{"compound": "CdO", "space_group": "Fm-3m", "measured": "volume 12.94 Å³/atom (diffraction)", "method": "vdW-DF-cx", "volume [Å³/atom]": 13.0}
{"compound": "MnPSe3", "space_group": "R-3, No. 148", "system": "on the r2SCAN+rVV10 structure", "measured": "band gap 2.27 eV (rhombohedral van der Waals layered, optical absorption)", "method": "LC-ωPBE", "calculated band gap [eV]": 7.20}
{"compound": "Ir", "measured": "longitudinal speed of sound 5.38 km/s (298 K), transverse speed of sound 3050 m/s, or 3.05 km/s (fcc), Debye temperature 430 K (moderate-temperature value)", "method": "SCAN", "longitudinal speed of sound [km/s]": 5.75, "transverse speed of sound [km/s]": 3.37, "Debye temperature [K]": 463}
{"compound": "galena (PbS)", "measured": "shear modulus 31.9 GPa (galena, single crystal, 298 K), Young's modulus 84 GPa (cubic, polycrystal, 293 K, isotropic average from single-crystal data), Poisson's ratio 0.267 (isotropic-solid value), C11 124 GPa (galena, 298 K), C12 29.8 GPa (300 K)", "method": "MS2", "isotropic shear modulus [GPa]": 32.0, "isotropic Young's modulus [GPa]": 81.4, "isotropic Poisson's ratio": 0.272, "elastic constant C11 [GPa]": 144, "elastic constant C12 [GPa]": 17.0, "elastic constant C13 [GPa]": 17.0}
{"compound": "pyrite-type PtAs2", "measured": "band gap 0.8 eV (polycrystal, thermal gap, approximate, sintered sample, from 700-1000 K data, resistivity vs temperature)", "method": "HSE06 hybrid DFT", "calculated band gap [eV]": 0.70}
{"compound": "B1 SrS", "measured": "volume 27.26 Å³/atom (diffraction)", "method": "PET-OMATPES (a learned potential that was trained on r2SCAN), at its own relaxed structure and not DFT's", "volume [Å³/atom]": 27.6}
{"compound": "Si", "measured": "a = 5.43 Å (298 K)", "method": "HSE06 hybrid DFT", "lattice constant a [Å]": 5.441}
{"compound": "scheelite-type PbWO4", "space_group": "I41/a, No. 88", "measured": "bulk modulus 67 GPa", "method": "r2SCAN+D3", "remark": "D3 may have made this false", "bulk modulus [GPa]": 77}
{"compound": "chalcopyrite AgGaS2", "space_group": "I-42d", "measured": "C33 75.1 GPa (chalcopyrite), C44 24.1 GPa (tetragonal, single crystal, 298 K), C66 30.8 GPa (tetragonal, single crystal, 298 K)", "method": "r2SCAN+D4", "elastic constant C33 [GPa]": 80.7, "elastic constant C44 [GPa]": 21.7, "elastic constant C66 [GPa]": 33.0}
{"compound": "TlInP2Se6", "space_group": "P-1, No. 2", "method": "r2SCAN meta-GGA", "lattice constant a [Å]": 6.532, "lattice constant b [Å]": 7.839, "lattice constant c [Å]": 12.267, "cell angle α [degrees]": 101.51, "cell angle β [degrees]": 93.66, "cell angle γ [degrees]": 111.76}
{"compound": "Fe2B2O5", "space_group": "P-1, No. 2", "system": "on the r2SCAN+U structure", "measured": "band gap 3.6 eV (absorption edge from diffuse reflectance)", "method": "G0W0@r2SCAN+U with spin-orbit coupling", "calculated band gap [eV]": 3.99}
{"compound": "Zn2P2S6", "space_group": "C2/m, No. 12", "method": "LAK", "volume [Å³/atom]": 21.0}
{"compound": "GdPd", "space_group": "Cmcm, No. 63", "measured": "formation enthalpy -165.2 kJ/mol, or -0.8561 eV/atom (powder, direct synthesis calorimetry)", "method": "PET-OMat (a learned potential that was trained on PBE), at its own relaxed structure and not DFT's", "formation energy [eV/atom]": -0.88}
{"compound": "AlB2-type NbB2", "space_group": "P6/mmm, No. 191", "measured": "a = 3.089, c = 3.303 Å (AlB2 type (C32), ideal composition, X-ray diffraction)", "method": "r2SCAN+rVV10", "lattice constant a [Å]": 3.100, "lattice constant c [Å]": 3.315}
{"compound": "mullite-type BiMn2O5", "method": "r2SCAN+D4", "remark": "in its own antiferromagnetic order", "magnetic moment [μB/atom]": 0.00}
{"compound": "CsGdZnTe3", "space_group": "Cmcm, No. 63", "measured": "volume 35.98 Å³/atom (153 K, diffraction)", "method": "LAK", "volume [Å³/atom]": 38.8}